compound  symmetry  functional  result  experimental value
C12H12F4O8Zn  No. 2  r2SCAN and r2SCAN+rVV10  electronic dielectric constant 2.49; ionic permittivity 1.06; RI 1.58; birefringence magnitude 0.210; normal-incidence reflectance below the band gap 0.050; α_el 28.0 Å³ per formula unit  -
K2Mo2O5(C2O4)2·2H2O  P21/c  r2SCAN+U and r2SCAN+U+rVV10  electronic dielectric constant 2.78; ionic permittivity 3.55; RI 1.67; birefringence magnitude 0.219; normal-incidence reflectance below the band gap 0.063; α_el 30.0 Å³ per formula unit  -
CaSi7N10  No. 7  HSE  electronic dielectric constant 3.77; RI 1.94; birefringence magnitude 0.018; normal-incidence reflectance below the band gap 0.103; α_el 24.4 Å³ per formula unit  -
Gd2Mo3O12  C2/c  HSE  electronic dielectric constant 3.88; RI 1.97; birefringence magnitude 0.049; normal-incidence reflectance below the band gap 0.107; α_el 27.3 Å³ per formula unit  Gd2Mo3O12 (phase not stated): refractive index 1.848 (single crystal, at 633 nm, in the basal plane, mm2 phase)
Be2(BO3)(OH)·H2O  No. 1  r2SCAN and r2SCAN+rVV10  electronic dielectric constant 2.42; ionic permittivity 2.78; RI 1.56; birefringence magnitude 0.118; normal-incidence reflectance below the band gap 0.047; α_el 6.80 Å³ per formula unit  Be2(BO3)(OH)(H2O) (berborite): refractive index 1.58 (at 589 nm)
Sr2FeNbO6 (strontium iron niobium oxide)  No. 14  HSE  electronic dielectric constant 4.76; RI 2.18; birefringence magnitude 0.009; normal-incidence reflectance below the band gap 0.138; α_el 16.6 Å³ per formula unit  -
cubic spinel Zn2GeO4  -  HSE  electronic dielectric constant 3.84; RI 1.96; birefringence magnitude 0.000; normal-incidence reflectance below the band gap 0.105; α_el 8.39 Å³ per formula unit  Zn2GeO4 (hexagonal, R-3): refractive index 1.802 (at 589 nm, along c)
10H-SiC  No. 156  HSE  electronic dielectric constant 6.43; RI 2.54; birefringence magnitude 0.046; normal-incidence reflectance below the band gap 0.189; α_el 3.18 Å³ per formula unit  SiC (3C, F-43m): electronic permittivity 6.38 (infrared transmission); SiC (4H, P63mc): refractive index 2.6; SiC (phase not stated): size of the birefringence 0.043 (single crystal, at 589 nm)
Sb2TeSe2  No. 166  r2SCAN and r2SCAN+rVV10  electronic dielectric constant 27.3; ionic permittivity 220; RI 5.22; birefringence magnitude 1.484; normal-incidence reflectance below the band gap 0.460; α_el 31.0 Å³ per formula unit  -
La3BeInS7 (lanthanum beryllium indium sulfide)  No. 173  r²SCAN  electronic dielectric constant 6.48; ionic permittivity 11.8; RI 2.55; birefringence magnitude 0.008; normal-incidence reflectance below the band gap 0.190; α_el 43.2 Å³ per formula unit  -
Cu2InAlSeS3  No. 1  r²SCAN  electronic dielectric constant 7.28; ionic permittivity 2.47; RI 2.70; birefringence magnitude 0.041; normal-incidence reflectance below the band gap 0.211; α_el 26.5 Å³ per formula unit  -
orthorhombic YAlO3  -  HSE  electronic dielectric constant 3.71; RI 1.93; birefringence magnitude 0.025; normal-incidence reflectance below the band gap 0.100; α_el 5.77 Å³ per formula unit  electronic permittivity 3.7 (orthorhombic distorted perovskite (Pbnm), single crystal, along c, 300 K, spectroscopic ellipsometry), refractive index 1.97 (mean index), size of the birefringence 0.017 (single crystal, at 589 nm)